Simulation summary

Formula, Space group, System, Method, Result, lab value
Ga3Al3AgSr, "P4mm, no. 99", "biaxial ε∥ = -1.5%, (100) plane", PBEsol, density of states N(E) averaged over approximately EF ± 0.2 eV 0.248 states/eV per atom; E_strain 3.458 meV/atom; average in-plane stress (σxx + σyy)/2 (tensile > 0) -1.997 GPa, -
CsRb3Pd2H8, P-4, at 2 GPa, r2SCAN, atomic volume 19.6 Å³ per atom, -
Ni3V2, "I4/mmm, no. 139", -, MACE-MPA-0 (machine-learned potential), wavenumber of the lowest-lying optical phonon at the Brillouin zone centre (negative if imaginary) 106.2 cm⁻¹, -
half-Heusler NiTiGe, -, uniaxial strain ∥ [111]: +2.4%, LDA, "harmonic average of the effective mass of holes over crystal directions 0.869 m0; E_strain 5.987 meV/atom; uniaxial stress (+ tensile, − compressive) 6.041 GPa", -
Al2GaInCu4S8, "Amm2, no. 38", -, PBEsol, E_onset (α = 10 μm⁻¹) 2.269 eV; reflectance at 589 nm 26.44 %; real part of the complex refractive index at 589 nm 3.052; optical constant k at λ = 589 nm 0.421; real part of the complex refractive index at 193 nm 2.399; optical constant k at λ = 193 nm 1.858, -
TcBa2Se4, "I4/mmm, no. 139", "biaxial ε∥ = +1.2%, (100) plane", PBEsol, density of states N(E) averaged over approximately EF ± 0.2 eV 0.625 states/eV per atom; E_strain 1.901 meV/atom; average in-plane stress (σxx + σyy)/2 (tensile > 0) 1.020 GPa, -
Ta, "Im-3m, no. 229", -, PBEsol, atomic volume 17.7 Å³ per atom, volume = 18.01 Å³/atom (diffraction)
D019 InTi3, -, "biaxial ε∥ = +1%, (0001) plane", PBEsol, calculated Eg 0.00 eV, -